DFT results

With HSE06, we obtain for La4PtO8 [Cmmm] a calculated E_gap of 3.30 eV.
Calculations on HfFeAs [P-62m] with HSE06 (remark: not the ground state) yield a calculated E_gap of 0.00 eV.
When CdSe0.8Te0.2 (alloy, P63mc) is measured, the band gap is 1.56 eV (film, optical absorption). Calculations on ordered CdSe0.8Te0.2 [R3m] ((11-20) in-plane biaxial strain of -0.5%) with HSE06 yield a calculated E_gap of 0.90 eV.
Calculations on Ag3 Cd1 [P63/mmc] (+1.5% (0001) biaxial strain, out-of-plane dimension fixed) with MVS yield a calculated E_gap of 0.00 eV.
With SCAN+rVV10, we obtain for Ga1 Mg4 Zn1 [P4/mmm] a calculated E_gap of 0.00 eV.
With optB86b-vdW, we obtain for Ru2 Si1 [P63/mmc] a calculated E_gap of 0.00 eV.
Calculations on C4HN5 [P21/c] with HSE06+D3(BJ) yield a calculated E_gap of 5.16 eV.
With HSE06, we obtain for CaPb2S3 [P-3m1] (on the lattice of CaSn2S3) a calculated E_gap of 1.57 eV.
With PBEsol, we obtain for Sn1 Zr2 [P4/nmm] (keeping the Zr2Ge lattice) a calculated E_gap of 0.00 eV.
Calculations on SnPb2TeO4Br2 [Amm2] (+2.4% biaxial strain in the (100) plane) with LDA yield a calculated E_gap of 1.36 eV.
Calculations on YMn2C2 [I4/mmm] (on the lattice of YMn2B2) with r2SCAN yield a calculated E_gap of 0.00 eV.
Calculations on Cd2 Pb4 Se1 Te5 [C2/m] with HSE06 yield a calculated E_gap of 0.37 eV.
With CAM-B3LYP, we obtain for ordered AlP0.2Sb0.8 [I-4] (P = 3 GPa) a calculated E_gap of 4.29 eV.
Calculations on Cs2 I6 In1 Lu1 [P4/mmm] (ordered, space group P4/mmm, 67% unlike pairs) with r2SCANh yield a calculated E_gap of 1.91 eV.
Calculations on Ca1 O6 Pb2 Ru1 [R3] (ordered, space group R3, 43% unlike pairs) with HISS (remark: doubtful) yield a calculated E_gap of 0.36 eV.
With SCAN, we obtain for Ga2AlB2P5 [R3m] (-1% uniaxial strain along [0001]) a calculated E_gap of 0.98 eV.
Calculations on Bi2 Fe1 O6 Ru1 [R-3m] with r2SCAN yield a calculated E_gap of 0.00 eV.
With r2SCAN+rVV10, we obtain for Ni4 S4 Sn1 [I-42m] a calculated E_gap of 0.00 eV.
With r2SCAN, we obtain for Cu3 Mo4 [Fmmm] a calculated E_gap of 0.00 eV.
With HSE06, we obtain for Cu3 Sc3 Se8 Si1 [P-4] a calculated E_gap of 2.31 eV.
Calculations on As1 Fe3 [Pm-3n] with HSE06 yield a calculated E_gap of 0.00 eV.
With optB86b-vdW, we obtain for In4 S2 Se1 [R-3m] a calculated E_gap of 0.00 eV.
With DD-r2SCANH, we obtain for ordered GaSe0.625S0.375 [P3m1] (P = 2 GPa) a calculated E_gap of 2.05 eV.
With evGW@r2SCAN, we obtain for Na2 Nb1 O6 Ta1 [R3] a calculated E_gap of 4.98 eV.
With HSE06+D3(BJ), we obtain for CH7N7O4 [Pc] (at 1 GPa) a calculated E_gap of 3.82 eV.
With HSE06, we obtain for PtMoSe4 [C2/m] a calculated E_gap of 0.00 eV.
With WC, we obtain for Bi1 Rh1 Se1 [P213] ((111) in-plane biaxial strain of +3%) (remark: doubtful: the gap is so narrow that the bands may be crossed or inverted) a calculated E_gap of 0.09 eV.
With r2SCAN0, we obtain for C2 I4 O2 Pt2 [C2/c] (P = 2 GPa) a calculated E_gap of 3.35 eV.
With LAK, we obtain for Sc3HfN4 [Cmmm] (-3% uniaxial strain along [001]) a calculated E_gap of 0.00 eV.
With HSE06, we obtain for Cu3 P1 S2 Te2 [Pc] a calculated E_gap of 0.87 eV.
Experimentally, InS (orthorhombic, Pnnm) has a band gap of 2.11 eV (single crystal, 10 K, optical absorption). Calculations on InS [I4/mmm] with HSE06 yield a calculated E_gap of 0.71 eV.
Calculations on TiPt2S3Se3 [P3m1] (-0.8% biaxial strain in the (0001) plane) with HSEsol yield a calculated E_gap of 0.60 eV.